- h-BN in P63/mmc, +0.75% biaxial strain in the (0001) plane: GFN1-xTB (tight binding) average volume per atom 9 A^3/atom [observed: unstrained BN (P63/mmc): volume 9.04 Å³/atom (diffraction)]
- β-brass (CuZn) in Pm-3m, -2.4% biaxial strain in the (110) plane: vdW-DF-cx average volume per atom 12 A^3/atom [observed: unstrained CuZn (Pm-3m): volume 12.77 Å³/atom (diffraction)]
- Ge$_{2}$Si in I$\bar{4}$m2, tetragonal: DFT (LDA) average volume per atom 22 A^3/atom
- Sc$_{4}$AlN$_{5}$ in R$\bar{3}$m, rhombohedral: BLYP average volume per atom 11 A^3/atom
- SnGeN$_{2}$ in Ima2, orthorhombic, under biaxial strain of -1.5% in the (001) plane: DFT (r2SCAN) average volume per atom 14 A^3/atom
- Fe$_{4}$Co$_{3}$Ni in P4/mmm, tetragonal, P4/mmm ordered phase, 33% dissimilar pairs: EAM (force field) average volume per atom 11 A^3/atom
- TiW$_{3}$Co$_{8}$ in P$\bar{4}$m2, tetragonal: PET-OMat-S (machine-learned potential) average volume per atom 12 A^3/atom
- GaAlN$_{2}$ in P4/mmm, tetragonal: MACE-MPA-0 (machine-learned potential) average volume per atom 9 A^3/atom
- Cd$_{3}$S$_{2}$Te in P$\bar{3}$m1, trigonal: DFT (LDA) average volume per atom 22 A^3/atom
- InTl$_{2}$GaSe$_{4}$ in P2/m, monoclinic, under biaxial strain of +1.5% in the (001) plane: DFT-PBEsol average volume per atom 25 A^3/atom
- Sn$_{4}$ZrSe$_{10}$ in P$\bar{3}$m1, trigonal: optB88-vdW average volume per atom 27 A^3/atom
- Tl$_{4}$C$_{3}$ in R$\bar{3}$m, rhombohedral: DFT-PBEsol average volume per atom 19 A^3/atom
- ScAlN2 in P3m1: SevenNet-0 (machine-learned potential) average volume per atom 13 A^3/atom
- magnesium tin nitride in P3m1, trigonal: DFT-PBE average volume per atom 14 A^3/atom
- Ag6ZnSi in Pmm2, +2.25% biaxial strain in the (001) plane: WC average volume per atom 17 A^3/atom
- half-Heusler TiCoAs, at p = 5 GPa: DFT-PBEsol average volume per atom 14 A^3/atom
- LiSbO$_{2}$ in P3m1, trigonal: PBE+D3(BJ) average volume per atom 15 A^3/atom
- potassium nitrite in Imm2, orthorhombic: MACE-MPA-0+D3(BJ) (machine-learned potential) average volume per atom 19 A^3/atom [observed: KNO2 (Cm): volume 18.41 Å³/atom (diffraction)]
- CdZnTe$_{2}$ in R3m, rhombohedral, under biaxial strain of -1.5% in the (0001) plane: DFT-PBEsol average volume per atom 31 A^3/atom
- Ti$_{2}$NbMoC$_{4}$ in R3m, rhombohedral: DFT-PBE average volume per atom 11 A^3/atom
- corundum-type titanium(III) oxide in R$\bar{3}$c, rhombohedral, uniaxially strained by +0.5% along [11$\bar{2}$0]: PET-OMat-S (machine-learned potential) average volume per atom 11 A^3/atom [observed: unstrained Ti2O3 (R-3c): volume 10.53 Å³/atom (diffraction)]
- diamond-cubic germanium in Fd$\bar{3}$m, cubic: DFT (r2SCAN) average volume per atom 23 A^3/atom [observed: volume 22.64 Å³/atom (298 K, diffraction)]
- Ga4TeSe3 in P3m1, -0.5% biaxial strain in the (0001) plane: PBE+D3 average volume per atom 26 A^3/atom
- Rb$_{6}$MnO$_{4}$ in P6$_{3}$mc, hexagonal: PET-OMat-S (machine-learned potential) (remark: not the ground state) average volume per atom 23 A^3/atom